First-principles data

Crystal	Space group	System	Theory	Remark	Result	expt.
rhombohedral Gd$_{3}$O$_{6}$Sc	R$\bar{3}$	-	PBE	-	total magnetic moment per atom 0.0 μB/atom	-
dolomite-type MgCd(CO3)2	R-3	-	G0W0 with spin-orbit coupling	-	calculated VBM–CBM gap 6.9 eV	-
cubic CoSnTi	F$\bar{4}$3m	double counting: fixed, kelvin: 600	PBEsol+DMFT at 600 K with a fixed double counting, paramagnetic	-	paramagnetic DMFT band gap 0.0 eV; DMFT mass enhancement 1/Z 1.3; Sommerfeld parameter γ per f.u. in dynamical mean-field theory (DMFT) 20.3 mJ/(mol K²); max. long-lived local moment m$_{z}$ (DMFT, PM phase) 0.3 Bohr magnetons; largest equal-time local moment ⟨m_z²⟩^(1/2) from dynamical mean-field theory (DMFT) 1.63 Bohr magnetons	-
tetragonal ordered Sr$_{0.5}$Ca$_{0.5}$CrP	P4mm	-	r²SCAN	-	total magnetic moment per atom 0.0 μB/atom	-
Ca7Fe2O10	P-3m1	-	r2SCAN+U	-	crystal density 3.63 g/cm³; energy relative to competing phases 37 meV per atom	-
hexagonal AuInSc	P$\bar{6}$2m	-	r²SCAN	-	volume 20 Å³/atom	-
rhombohedral La$_{4}$O$_{12}$Ti$_{3}$	R$\bar{3}$	-	PBE	-	crystal density 6.20 g/cm³; energy relative to competing phases 37 meV per atom; cohesive energy E$_{c}$ 7.02 eV per atom	-
tetragonal AgGaSe$_{4}$Si	I$\bar{4}$	-	r2SCAN+rVV10	-	formation energy per atom -0.5 eV per atom	-
Sr2MnO4	I4/mmm	start: r²SCAN	G0W0 from r2SCAN	-	fundamental gap from single-shot GW on top of r²SCAN 2.57 eV; smallest same-spin direct gap from G0W0 on top of r²SCAN 2.58 eV; CBM spin splitting (G0W0, r²SCAN starting point) 0.00 eV; energy separation between the spin-up and spin-down valence band maxima in single-shot GW starting from r2SCAN 0.00 eV	-
Lu3SeSF5	R3m	-	r²SCAN	-	crystal density 8.47 g/cm³; energy relative to competing phases 70 meV per atom; cohesive energy E$_{c}$ 5.88 eV per atom	-
hexagonal BZr$_{2}$	P6$_{3}$/mmc	-	r²SCAN	-	volume 17 Å³/atom	-
monoclinic Fe$_{3}$Mn$_{6}$O$_{16}$Si$_{3}$	C2	-	r²SCAN	-	formation energy per atom -2.2 eV per atom	-
tetragonal Cu$_{5}$Hf$_{2}$Li$_{3}$S$_{8}$	P$\bar{4}$2m	-	PBE	-	crystal density 4.35 g/cm³; cohesive energy E$_{c}$ 4.24 eV per atom	-
orthorhombic FeO$_{2}$Tl	Ima2	-	r2SCAN linear response	-	width of the magnon spectrum calculated by linear response 168 meV; linear-response Curie–Weiss temperature Θ$_{CW}$ -1402 K; magnon velocity from linear response 53.3 km/s	-
orthorhombic B$_{4}$NpV	Pbam	-	r²SCAN	the magnetic order is undecided	absolute DOS spin polarization at E$_{F}$ 77 %	-
CeScSi	I4/mmm	-	PBE	-	volume 24 Å³/atom	volume = 24.26 Å³/atom (diffraction)
hexagonal CuLuMg	P$\bar{6}$2m	spin-unpolarized	r²SCAN	-	formation energy per atom -0.2 eV per atom	-
rhombohedral B$_{2}$O$_{6}$RbTa	R$\bar{3}$	-	r²SCAN	-	calculated smallest direct gap 3.46 eV	-
cubic Ba$_{2}$FeO$_{6}$Os	Fm$\bar{3}$m	-	PBE	-	total magnetic moment per atom 0.0 μB/atom	-
tetragonal Ba$_{2}$O$_{11}$Ra$_{3}$Zr$_{3}$	P4/mmm	-	r²SCAN	-	formation energy per atom -3.4 eV per atom	-
Zn2NI	Pnma	-	HSE06	-	calculated VBM–CBM gap 2.9 eV	-
monoclinic Cl$_{9}$Cs$_{5}$Ni$_{2}$	C2/m	-	r2SCAN+U	-	maximum local magnetic moment 1.66 Bohr magnetons; magnetic polarization J 0.00 T; min(E$_{non}$-FM) − E$_{FM}$ -6 meV per magnetic atom	-
monoclinic O$_{3}$PdZn$_{2}$	P2/m	-	r²SCAN	-	formation energy per atom -1.2 eV per atom	-
orthorhombic BrNNb	Pmmn	-	r2SCAN+rVV10	-	formation energy per atom -1.2 eV per atom	-